Computed values

According to SevenNet-l3i5 (machine-learned potential), a neutral P self-interstitial (Pᵢ) in gallium phosphide in R3̄m, No. 166 (supercell size: 28 atoms, chemical potential limit: Ga-rich) has a formation enthalpy of 2.28 eV.

At the r²SCAN level, a neutral H self-interstitial (Hᵢ) in Na₂H in P3̄m1, No. 164 (27-atom simulation cell) shows a largest displacement magnitude among host-lattice atoms of 0.083 Å.

According to EAM (force field), Ni₂CuAl₃ in Cmmm, No. 65 (remark: without LO-TO splitting) has a highest phonon wavenumber at q = 0 (without LO–TO splitting) of 311 cm⁻¹.

According to MACE-MPA-0 (machine-learned potential), CoNiB₂ in C2/m, No. 12 has a ΔH_f of -0.29 eV per atom.

According to LDA, a neutral H interstitial in Ta2VC3 in P-3m1 (24-atom cell) has a D(E) averaged from about 0.4 eV below to about 0.4 eV above E_F of 0.348 states/eV per atom.

At the revPBE level, a neutral vacant Ti site (VTi) in titanium nitride (supercell size: 32 atoms, chemical potential limit: Ti-rich) (remark: doubtful: it includes the strain energy of another functional's geometry) shows a formation enthalpy of 3.09 eV.

According to MACE-MPA-0 (machine-learned potential), a (010)-oriented surface of Hf₂CuAl₃ in Cm, No. 8 (slab thickness = 6.4 Å) has an E_surf of 1.60 J m⁻².

At the GGA-PBEsol level, a (010)-oriented surface of Sb₄Se₃Te₃ in C2/m, No. 12 (slab thickness = 8.3 Å) shows a conduction band minimum below the vacuum level of 4.16 eV.

At the GGA-PBEsol level, Si₂Se₃S in C2, No. 5 shows a m_h* (harmonic average over directions) of 0.881 m_e and an energy of mixing ΔE_mix (reference states: SiS₂ and SiSe₂, both in space group I4̄2d) of 4.258 meV per atom.

According to SCAN, NaCu₄S₂O₂ in P3m1, No. 156 (remark: doubtful: it includes the strain energy of another functional's geometry) has an energy of mixing ΔE_mix (reference states: NaCu₄S₄ and NaCu₄O₄, both in space group P3̄m1) of 73.42 meV per atom.

At the PET-OMat-S (machine-learned potential) level, a neutral vacant S site (VS) in Cd₂SSe in P4̄m2, No. 115 ((001) biaxial strain ε = +3%, 32-atom cell, relative to the pure elements) shows a formation enthalpy of 2.71 eV.

According to PET-MAD-S 1.6+D3(BJ) (machine-learned potential), Ag₄Mg₂Ge₂Te₇S in P1, No. 1 has a ΔH_f of -0.34 eV per atom.

According to PBE+D3(BJ), a (010)-oriented surface of La₄S₅O in Cm, No. 8 (slab thickness = 4.3 Å) has a conduction band minimum below the vacuum level of 2.72 eV.

At the HSE level, the (110) surface of rock-salt PbSe in Fm-3m (4.4 Å film) shows a VBM depth below vacuum of 5.22 eV.

At the PBE0@PBE level, neutral Al on the Ga site (AlGa) (site 1 of 3) in Ga₃AlO₆ in R3, No. 146 (40-atom simulation cell) shows a theoretical max. energy gap near E_F of 5.490 eV and a theoretical ε(lowest unoccupied) − ε(highest occupied) of 5.490 eV. When Al0.5Ga1.5O3 (alloy, monoclinic beta, C2/m) is measured, the band gap is 5.15 eV (film, XPS energy loss onset).

At the GFN1-xTB (tight binding) level, B₆AsN₅ in P31m, No. 157 shows a m_h* (harmonic average over directions) of 0.874 m_e, a polycrystalline shear modulus in the Voigt-Reuss-Hill approximation of 260.7 GPa, a Young's modulus (Voigt–Reuss–Hill average) of 611.9 GPa, a highest zone-center phonon frequency of the computed cell of 1037 cm⁻¹, an energy of mixing ΔE_mix (reference states: BAs and BN, both in space group P63mc) of 377.1 meV per atom and a polycrystalline Poisson's ratio ν (Hill average) of 0.173.

At the PET-OMAD-S (machine-learned potential) level, the (001) surface of diamond-cubic Ge in Fd-3m (7.2 Å film, hydrogen-capped) shows a surface energy γ relative to the bulk crystal and gas-phase H₂ of 0.540 J m⁻².

At the rev-vdW-DF2 level, TiGeSi in Imm2, No. 44 shows a D(E) averaged from about 0.4 eV below to about 0.4 eV above E_F of 0.580 states/eV per atom.

At the GGA-PBE level, Fe substituting for Ga (site 2 of 3) in InGa3As4 in R3m (1 in 12) shows a cell length a of 4.130 Å, a mean dopant-site bond length (CN = 4) of 2.426 Å and a lattice volume change on a per-atom basis of -0.700 %.

According to GGA-PBEsol, a (0001) film of CoNi2 (about 12 Å thick ({111} on the underlying cubic axes), with Pt for the outermost Ni) has a work function Φ of 5.30 eV.

At the r²SCAN level, theta-alumina shows a theoretical min. direct gap of 5.565 eV. In experiments on Al2O3 (α, R-3c), the band gap is 8.7 eV (single crystal).

At the LDA level, the (110) surface of MoCu2Al in P4/mmm (5.9 Å film) (remark: doubtful: it includes the strain energy of another functional's geometry) shows an E_surf of 2.20 J m⁻².

At the GGA-PBEsol level, the (001) surface of In3GaBi4 in I-42m (9.8 Å film) shows a nearest-neighbor distance averaged over all atoms of 2.957 Å, a z_max − z_min of the slab's atomic positions of 8.405 Å and a minimum interatomic distance of 2.884 Å.

According to GGA-PBEsol, a neutral vacant Sn site (VSn) in SnSi₂ in I4/mmm, No. 139 (27-atom simulation cell) (remark: doubtful) has a D(E) averaged from about 0.4 eV below to about 0.4 eV above E_F of 0.499 states/eV per atom.